| Formula | Space group | Case | measured | Method | Remark | Result |
|---|---|---|---|---|---|---|
| AgCu2 | P3112 | - | - | DFT (r2SCAN) | - | density of states within about 0.2 eV of the Fermi level 0.238 states/eV per atom |
| Sr2Pt4Zn3In | P-4m2 | neutral Sr vacancy, 30-atom cell | - | HISS | - | density of states within about 0.4 eV of the Fermi level 0.255 states/eV per atom |
| (11-20) Pb2SrTe3 surface | No. 164 | 6.9 Å thick film | - | sX-LDA | - | ionization energy 4.5 eV |
| (001) Al2GaCa surface | No. 62 | 16.9 Å thick film | - | hybrid DFT (HSE06) | - | calculated band gap 0.0 eV |
| InPdTi6 | No. 200 | neutral palladium-site vacancy, supercell of 32 atoms | - | r²SCAN-L | - | density of states within about 0.4 eV of the Fermi level 1.333 states/eV per atom |
| Ag4CdHgBr8 | Amm2 | - | - | GFN1-xTB (tight binding) | - | hole mass (harmonic mean over directions) 2.033 m_e; shear modulus (Hill average) 3.13 GPa; Young's modulus (Hill average) 8.40 GPa; highest zone-centre vibration of the computed cell 186.7 cm⁻¹; energy of mixing from Ag2HgBr4 and Ag2CdBr4 in the I-42m structure -22.95 meV/atom; Poisson's ratio (Hill average) 0.341 |
| Mg2Ir5AlB2 | P4/mbm | neutral Mg-on-Ir antisite (4-fold site), 40-atom cell | - | hybrid DFT (HSE06) | - | density of states within about 0.4 eV of the Fermi level 0.179 states/eV per atom |
| (100) In3Ag2 surface | No. 127 | 3.7 Å thick film | - | DFT-PBEsol | doubtful | work function 4.0 eV |
| Zn4HgS3Te2 | No. 8 | - | - | DFT-PBEsol | - | volume 23 Å³ per atom |
| (100) Pb2U surface | No. 65 | 6.7 Å thick film | - | DFT (r2SCAN) | - | work function 3.8 eV |
| Mo4Ti3HfN4 | No. 107 | - | - | MVS | - | density of states within about 0.4 eV of the Fermi level 0.500 states/eV per atom |
| Ag5ZnIn | P4/mmm | neutral In interstitial, 28-atom cell | - | hybrid DFT (HSE06) | - | density of states within about 0.4 eV of the Fermi level 0.254 states/eV per atom |
| AgPt3Sc4 | No. 166 | tungsten dopant on a scandium site (8-fold site), 1 in every 16 substituted | - | SCAN+rVV10 | - | density of states within about 0.4 eV of the Fermi level 0.613 states/eV per atom |
| RhRuTaGe | - | (100) surface slab, thickness ≈ 8 Å, Ir substituted for the outermost Rh | - | DFT-PBEsol | - | work function 4.7 eV |
| H2P2ZrO6 | No. 147 | ultrathin sheet, 1-layer slab | - | r²SCAN+D3(BJ) | - | electron affinity 1.8 eV |
| IrP2 | No. 14 | - | - | PET-OMAD-S (machine-learned potential) | - | formation energy -0.8 eV per atom |
| YScRhNi | F-43m | Ti substituting for Sc, 1 in 8 | - | hybrid DFT (HSE06) | - | substitution energy 0.9 eV |
| (11-20) ZnCd2Se3 surface | No. 156 | 4.2 Å thick film | bulk ZnCd2Se3 (alloy, P63mc): band gap 1.99 eV (295 K, photoluminescence) | HISS | - | calculated smallest direct gap 3.274 eV |
| Pd3Pt3Hf2 | No. 194 | neutral hafnium-site vacancy (site 1 of 2), supercell of 32 atoms | - | DFT-PBEsol | - | density of states within about 0.4 eV of the Fermi level 0.497 states/eV per atom |
| (10-11) CoIr surface | No. 166 | 9.1 Å thick film | - | PET-OMat-S (machine-learned potential) | doubtful: the cells may differ in a second way, such as a distortion that only some of them made, so their differences needn't come from the stated change | surface energy 2.3 J/m² |
| ilmenite SnCdO3 | No. 148 | copper dopant on a cadmium site, 1 in every 8 substituted | - | DFT (r2SCAN) | - | net spin moment of the cell 0.999 μB; largest spin moment on one atom 0.658 μB |
| PdTa | No. 123 | - | - | SevenNet-0 (machine-learned potential) | - | volume 17 Å³ per atom |
| Ti5Ru4Cu | P4/m | - | - | DFT-PBEsol | without LO-TO splitting | highest zone-center phonon 334 cm⁻¹ |
| AlCuS2 | No. 115 | - | AlCuS2 (I-42d): band gap 3.5 eV (optical absorption and thermoreflectance) | hybrid DFT (HSE06) | - | calculated widest gap near the Fermi level 2.754 eV; calculated gap between filled and empty levels 2.754 eV |
| ZnCd3STe2Se | No. 6 | - | - | DFT-PBEsol | - | transverse speed of sound in a polycrystal 1.656 km/s; elastic Debye temperature 181.3 K |
| (110) GaInSSe surface | No. 31 | 11.8 Å thick film | - | hybrid DFT (HSE06) | doubtful: the cells may differ in a second way, such as a distortion that only some of them made, so their differences needn't come from the stated change | calculated band gap 2.3 eV |
| RhIr3Cr12 | No. 202 | - | - | revTPSS | - | density of states within about 0.4 eV of the Fermi level 1.385 states/eV per atom |
| SOD-ZnO | - | neutral oxygen-site vacancy, supercell of 24 atoms | undoped ZnO (hexagonal): band gap 3.2 eV (300 K, direct) | DD-r²SCANH | - | calculated widest gap near the Fermi level 3.715 eV; calculated gap between filled and empty levels 3.715 eV |
| CaLa2BSn | No. 12 | - | - | DFT (r2SCAN) | - | volume 29 Å³ per atom |
| (001) Co7Ti2 surface | No. 69 | 17.4 Å thick film | - | EAM (force field) | - | surface energy 1.7 J/m² |
| PdPt6Mg | No. 225 | neutral hydrogen in an interstitial position, supercell of 32 atoms | - | hybrid DFT (HSE06) | - | density of states within about 0.4 eV of the Fermi level 0.698 states/eV per atom |
| ordered W0.75Mo0.25 | No. 225 | rhenium dopant on a tungsten site (next to 8 W), 1 in every 24 substituted | - | BEEF-vdW | doubtful | density of states within about 0.4 eV of the Fermi level 0.585 states/eV per atom |